monoclinic PtPdSe<sub>4</sub> (010) [P2<sub>1</sub>/c], 11.6 Å thick film / revPBE / work function: 4.91 eV
Mg3Sb2 [P-3m1] / mBJ / calculated largest spacing between adjacent energy levels near the Fermi level: 0.610 eV / calculated gap between the highest occupied and lowest unoccupied levels: 0.610 eV [observed: band gap = 0.82 eV (0 K)]
θ-aluminum oxide / GGA-PBEsol / mean atomic volume: 9.5 Å³ per atom [observed: volume = 9.37 Å³/atom (diffraction)]
chalcopyrite zinc tin phosphide (110), 7.9 Å thick film / LDA / EA: 4.75 eV [observed: ZnSnP2 (chalcopyrite, I-42d): electron affinity = 4.25 eV]
L10 NiFe [P4/mmm] / GGA-PBEsol / density of states within about 0.2 eV of the Fermi energy: 0.627 states/eV per atom / mean magnitude of the group velocity on the Fermi surface: 4.505 10⁵ m/s / electron spin polarization in an energy window around E<sub>F</sub>: -30.32 % / largest local magnetic moment (spin contribution): 2.522 μ_B [observed: Fe0.5Ni0.5 (alloy, Fm-3m): ordered moment = 2.6 μB (for Fe, neutron diffraction and magnetometry)]
monoclinic In<sub>4</sub>GaAlP<sub>6</sub> [Pm], neutral hydrogen at an interstitial site, cell size N<sub>atoms</sub> = 24 / GGA-PBE / largest atomic shift in the host crystal: 0.478 Å
Sn2GeSi [Pmm2] / LDA / calculated band gap: 0.00 eV
orthorhombic Ba<sub>2</sub>CdAs<sub>2</sub> [Cmc2<sub>1</sub>] / PET-OMat-S+D3(BJ) (machine-learned potential) / mean atomic volume: 32.2 Å³ per atom [observed: volume = 32.18 Å³/atom (150 K, diffraction)]
rhombohedral ScSbSe<sub>2</sub>Te [R3m], 2D form, 2-layer-thick film / LDA (remark: doubtful) / EA: 5.81 eV
rhombohedral Ba<sub>2</sub>SrP<sub>2</sub>O<sub>8</sub> [R-3m], neutral barium vacancy defect, cell size N<sub>atoms</sub> = 26 / PBE0 (remark: doubtful: the k-mesh, or the interpolation on it, may be too coarse) / calculated gap between the highest occupied and lowest unoccupied levels: 0.000 eV
orthorhombic Ta<sub>2</sub>Mo<sub>3</sub> [Fmmm] / EAM (force field) / bulk modulus B<sub>0</sub>: 233 GPa
Ta2NbVO10 [Pm] / GGA-PBEsol / mean interatomic distance between niobium and its 5 nearest neighbouring atoms: 1.920 Å / mean interatomic distance between vanadium and its 5 nearest neighbouring atoms: 1.806 Å
trigonal Zn3SSeTe [P3m1], (11-20) surface, 6.1 Å thick film / GGA-PBE / EA: 3.70 eV
bcc gold, substitutional copper, on 1 of 32 sublattice sites / r²SCAN (remark: doubtful: it includes the strain energy of another functional's geometry) / energy of substitution: 0.01 eV
trigonal HfZr<sub>2</sub>N<sub>3</sub> [P-3m1], tantalum dopant on a zirconium site, on 1 of 8 sublattice sites / GGA-PBEsol / energy of substitution: 1.76 eV
rhombohedral Al<sub>2</sub>InGaO<sub>6</sub> [R3] / GGA-PBEsol / lattice parameter a: 5.035 Å / c lattice constant: 13.42 Å